Calculated properties

Task: estimate the HSEsol result for Mg$_{8}$PtCd$_{7}$Sn$_{16}$P$_{32}$ [No. 81].
Answer: magnetic moment 0.00 μB per atom

Task: estimate the r2SCAN+rVV10 result for rock-salt YbTe.
Answer: volume 30.2 Å³ per atom
As measured, it has a volume of 32.25 Å³/atom (diffraction).

Task: estimate the r2SCAN result for ZnIn$_{2}$GeN$_{4}$ [No. 7].
Answer: bulk modulus 159 GPa

Q: What does PBEsol give for Si$_{5}$O$_{4}$N$_{4}$ [No. 26]?
A: The bulk modulus is 144 GPa.